According to PW91, ordered AlP₀.₅As₀.₅ [#8] has a calculated band gap of 1.43 eV. According to DFT-HSE06, a two-dimensional crystal of SnO (tin monoxide) [#31] (1 layer) has a calculated band gap of 3.39 eV. In experiments on SnO (P4/nmm), the optical gap is 4.2 eV (nanostructure, 1 layer, electron energy-loss onset). At the DFT-PBE level, a (111)-oriented face-centered cubic gold surface (7.1 Å film) shows a calculated band gap of 0.00 eV. Experiment gives bulk Au (Fm-3m) a band gap of 0 eV (a metal, no gap). According to HSEsol, a (11-20)-oriented CuYOS surface [#160] (11.4 Å film) has a calculated band gap of 2.59 eV. According to PBE0@PBE, a sheet of CdPb3O4 [P4mm] (1 layer) has a calculated band gap of 3.42 eV. According to WC, HfZr₂TiS₈ [#21] has a calculated band gap of 0.00 eV. At the DFT-r2SCAN level, Ag2PdO2 [Immm] shows a calculated band gap of 0.24 eV. According to HSE06@PBE, a two-dimensional crystal of Sb₂Se₃ (antimony selenide) [#62] (1 layer) has a calculated band gap of 1.33 eV. Experiment gives bulk Sb2Se3 (orthorhombic, Pnma) a band gap of 1.2 eV.